DFT results

In experiments on OsO4 (C2), the volume is 16.43 Å³/atom (diffraction). With rev-vdW-DF2, we obtain for monoclinic OsO4 (osmium oxide) (C2/c, #15) an atomic volume of 15.8 A^3/atom.
Calculations on cubic BaTiO3 (uniaxial [001] strain of +4.5%) with PBE (remark: doubtful) yield a direction-averaged hole mass m_h (harmonic mean) of 1.190 mₑ.
Calculations on rhombohedral SbFe3O6 (R3, #146) with LDA (remark: doubtful: it includes the strain energy of another functional's geometry) yield an E_f of -1.43 eV/atom.
Calculations on rhombohedral H2TaNbO6 (R3, #146) with HSE06@PBE yield a calculated smallest direct gap of 4.770 eV.